Computed values

Q: What does PBE+D3 give for a free-standing 2D crystal of Sn₃S₂Se₃Te?
A: The IP is 5.42 eV.

Task: estimate the PBE result for a neutral V_Ti center (5-fold site) in titania(B) (space group C2/m) (36 atoms/cell) (remark: doubtful).
Answer: computed HOMO-LUMO energy gap ΔE_HL 0.162 eV

Q: What does HSE06@PBE give for a sheet of Sn4S5Se3 (space group Pm) (1 layer)?
A: The computed band gap is 1.70 eV.
Experiment gives bulk SnS1.25Se0.75 (alloy, P-3m1) an optical gap of 1.71 eV (300 K, piezoreflectance).

Q: What does SevenNet-0 (machine-learned potential) give for TiZrCN (space group P4/mmm)?
A: The elastic tensor component C44 is 101.3 GPa, the Poisson's ratio (Voigt–Reuss–Hill average) is 0.274, the isotropic aggregate V_P is 8.486 km/s, the speed of sound (shear waves, polycrystal) is 4.735 km/s and the θ_D from the mean sound velocity is 695.2 K.
Experiment gives TiZrCN (alloy, Fm-3m) a Poisson's ratio of 0.21 (sound velocity).

Task: estimate the PET-OMAD-S (machine-learned potential) result for WMo₂(001) (space group Cmcm) (4.4 Å thick).
Answer: surface energy σ 3.04 J/m2

Task: estimate the r2SCAN result for Sc₃Hf₂ZrFeTe₂ (space group Amm2) (remark: doubtful: it includes the strain energy of another functional's geometry).
Answer: formation energy per atom -0.58 eV atom⁻¹

Q: What does PET-OMat-S (machine-learned potential) give for Cd2TeSe (space group P4/mmm)?
A: The ΔH_mix relative to CdTe (Fm3̄m) and CdSe (Fm3̄m) is 32.82 meV per atom.

Q: What does PBEsol give for the (11-20) surface of RhCo (space group P-6m2) (3.9 Å film)?
A: The spin polarisation near the Fermi level is -13.84 % and the max. atomic spin moment m_s is 1.977 Bohr magnetons.

Task: estimate the PBEsol result for ZrSnO₄(001) (space group I4₁/amd) (5.2 Å thick).
Answer: workfunction 6.29 eV

Task: estimate the LDA result for gamma-ferrous orthosilicate.
Answer: computed band gap 0.00 eV

Q: What does PBE give for SrIn₂P₂ (space group P6₃/mmc)?
A: The lattice parameter a is 4.154 Å and the c-axis length is 18.02 Å.
In experiments on SrIn2P2 (P63/mmc), a = 4.095, c = 17.812 Å (hexagonal layered, single crystal, quoted from earlier crystal growth work).

Task: estimate the PBEsol result for the (11-20) surface of MoSiC2 (space group P3m1) (7.7 Å film).
Answer: surface energy σ 2.17 J/m2